DFT results

[MACE-MPA-0 (machine-learned potential)] Mg2ZnO3 (P-3m1, trigonal), biaxially strained by -1.2% in the (0001) plane: volume = 9.6 Å³/atom
[PET-OMat-S (machine-learned potential)] VHfCN (R3m, rhombohedral), +1% strain applied along the [1-100] axis: volume = 10.6 Å³/atom
[DFT-PBE] TiO2 (P63/mmc, hexagonal): volume = 24.7 Å³/atom; vs observed: TiO2 (P42/mnm): volume 10.41 Å³/atom (diffraction)
[DFT (LDA)] MnCoSb2As2 (Pm, monoclinic), P = 12 GPa: volume = 16.0 Å³/atom
[optB88-vdW] MoWAl (I4mm): volume = 15.7 Å³/atom
[RPBE] KHgCl3 (Pm-3m, cubic), P = 2 GPa: volume = 30.1 Å³/atom
[DFT (LDA)] SnGeS2 (P4/mmm): volume = 21.1 Å³/atom
[GFN1-xTB (tight binding)] cubic InN: volume = 17.4 Å³/atom; vs observed: InN (P63mc): volume 15.39 Å³/atom (diffraction)
[MACE-MPA-0 (machine-learned potential)] SrTl (Pm-3m, cubic): volume = 34.9 Å³/atom; vs observed: volume 32.58 Å³/atom (diffraction)
[PET-OMat-S+D3(BJ) (machine-learned potential)] ordered Ga0.125Al0.875As (P-4m2, tetragonal), biaxially strained by +3% in the (001) plane: volume = 23.4 Å³/atom
[PET-OMat-S+D3(BJ) (machine-learned potential)] Y3Sc2InN6 (P2/m, monoclinic), -1.5% strain applied along the [100] axis: volume = 13.0 Å³/atom
[DFT-PBE] MnFe2Pt (Pmm2, orthorhombic), +1.5% strain applied along the [010] axis: volume = 13.5 Å³/atom